Q: What does optB86b-vdW give for tetragonal Ag2Pd3Zn (P4/mmm)?
A: The volume is 15.3 Å³/atom.

Task: estimate the HSE result for In3P2 (P-3m1).
Answer: volume 24.6 Å³/atom

Q: What does GGA-PBEsol give for K2NaAs (F-43m)?
A: The volume is 28.3 Å³/atom.

Q: What does r²SCAN give for trigonal CsZnBiF6 (P312) (biaxially strained by -1% in the (10-10) plane)?
A: The volume is 20.8 Å³/atom.

Q: What does HSE give for cubic Sc2ZnAl (Fm-3m)?
A: The volume is 19.1 Å³/atom.

Task: estimate the DFT-LDA result for fergusonite yttrium tantalate (C2/c) (3 GPa).
Answer: volume 11.6 Å³/atom
Experiment gives YTaO4 (P2/c) at ambient pressure a volume of 12.22 Å³/atom (diffraction).

Q: What does PET-OMAD-S (machine-learned potential) give for CsCl-type RuSi (Pm-3m)?
A: The volume is 12.3 Å³/atom.

Q: What does r²SCAN give for monoclinic YScIn2N4 (C2/m) (biaxially strained by +2.4% in the (001) plane)?
A: The volume is 13.2 Å³/atom.

Q: What does r²SCAN+SOC give for tetragonal SrRhSi6 (P4/mmm)?
A: The volume is 17.2 Å³/atom.

Q: What does PET-MAD-S 1.6 (machine-learned potential) give for MgLuAlO4 (Imma)?
A: The volume is 11.4 Å³/atom.

Q: What does HSE12s give for monoclinic TaMo5 (P2/m)?
A: The volume is 15.7 Å³/atom.

Task: estimate the GGA-PBEsol result for orthorhombic B5N3P2 (Imm2).
Answer: volume 7.9 Å³/atom

Task: estimate the PET-OMAD-S (machine-learned potential) result for tetragonal NiPdIn2 (P4/mmm).
Answer: volume 16.2 Å³/atom

Task: estimate the HSEsol result for rhombohedral CuGePS (R3m).
Answer: volume 18.4 Å³/atom

Task: estimate the DFT-LDA result for MgTiCuZn (F-43m) (+1% biaxial strain in the (110) plane).
Answer: volume 14.7 Å³/atom

Task: estimate the AM05 result for tetragonal Sc3Au2Zn (P4/mmm).
Answer: volume 18.6 Å³/atom

Task: estimate the PET-OMat-S (machine-learned potential) result for trigonal MgZn5S3Se3 (P3m1).
Answer: volume 22.4 Å³/atom

Task: estimate the r²SCAN result for tetragonal NaRbS (P42/mmc).
Answer: volume 32.6 Å³/atom
When NaRbS (P4/nmm) is measured, the volume is 27.78 Å³/atom (diffraction).

Task: estimate the vdW-DF2 result for monoclinic H2Ba2SOI2 (Cm).
Answer: volume 29.0 Å³/atom

Task: estimate the GGA-PBEsol result for chalcopyrite InGaP2 (I-42d).
Answer: volume 22.6 Å³/atom

Task: estimate the HSE result for tetragonal Nb2Pt (I4/mcm) (biaxially strained by -0.8% in the (001) plane).
Answer: volume 17.3 Å³/atom

Q: What does PET-OMat-S (machine-learned potential) give for triclinic Ba2Sb3AsBi2 (P1)?
A: The volume is 36.8 Å³/atom.

Q: What does HSE06+D3 give for trigonal TiAs2O6F2 (P-3m1)?
A: The volume is 14.2 Å³/atom.

Q: What does DFT-LDA give for orthorhombic In3PSb2 (Imm2)?
A: The volume is 30.5 Å³/atom.

Task: estimate the rSCAN result for tetragonal iridium monoboride (P4/nmm).
Answer: volume 10.7 Å³/atom

Q: What does DFT-LDA give for monoclinic Pb2ZnO2I2 (C2/m)?
A: The volume is 22.6 Å³/atom.

Task: estimate the DFT-LDA result for monoclinic Cs2Na3LiF6 (C2).
Answer: volume 15.0 Å³/atom

Q: What does r²SCAN give for B4PAs2Sb (R3m)?
A: The volume is 14.2 Å³/atom.

Task: estimate the GGA-PBEsol result for tetragonal W2Mo2GeSi7 (P4mm).
Answer: volume 13.5 Å³/atom

Q: What does GGA-PBEsol give for orthorhombic AuCu2Ag (Pmmm)?
A: The volume is 14.1 Å³/atom.

Task: estimate the r²SCAN+rVV10 result for V3Se2 (I4/mmm).
Answer: volume 16.4 Å³/atom

Q: What does Stillinger-Weber (force field) give for rhombohedral Hg7S2Se3Te2 (R3m)?
A: The volume is 28.6 Å³/atom.